DFT results

trigonal Fe3Co2Mn (P-3m1) by SevenNet-0 (machine-learned potential) -> cell volume per atom 10.8 Å^3/atom
WMoPt2 (Pm), +4.5% uniaxial strain along [001] by DFT-r2SCAN -> distance from tungsten to the furthest atom in its first coordination sphere 3.033 angstrom, mean strain normal to the load axis -1.433 %
tetragonal SnS2 (P4_2/mnm) by DFT-PBE (remark: without LO-TO splitting) -> highest optical phonon frequency at Γ 337 cm⁻¹; vs lab value: SnS2 (P-3m1): highest zone-centre phonon = 339 cm⁻¹ (single crystal, room-temperature far-infrared reflectivity)
cubic ZrNi4In (F-43m) by DFT-PBEsol -> theoretical density 9.200 g/cm³, ⟨dNN⟩ 2.551 angstrom, unit-cell edge length a 6.828 angstrom, mean bond length between the In site and its 16 nearest neighbours 2.862 angstrom
Pt4GeSi3 (Pmc21) by PET-OMAD-S (machine-learned potential) -> cell volume per atom 15.2 Å^3/atom
hexagonal GaBNAs (P-6m2), under 1 GPa pressure by PBEsol+D3(BJ) (remark: doubtful: it relaxed to a cell whose proportions differ from the given one's by over 8%) -> cell volume per atom 15.6 Å^3/atom
tetragonal Cs2Pb2Cl3Br3 (P4mm) by DFT-PBEsol -> formation energy from the elements -1.47 eV atom⁻¹
tetragonal SnSb (P4/mmm), uniaxial [110] strain of +0.75% by DFT-PBE -> unit-cell edge length a 3.088 angstrom, length of lattice vector c 6.230 angstrom, theoretical density 6.721 g/cm³, ⟨dNN⟩ 3.088 angstrom, shortest Sb–X distance (X in the first shell) 3.088 angstrom, distance from antimony to the furthest atom in its first coordination sphere 3.115 angstrom; vs lab value: unstrained SnSb (phase not stated): density = 6.94 g/cm³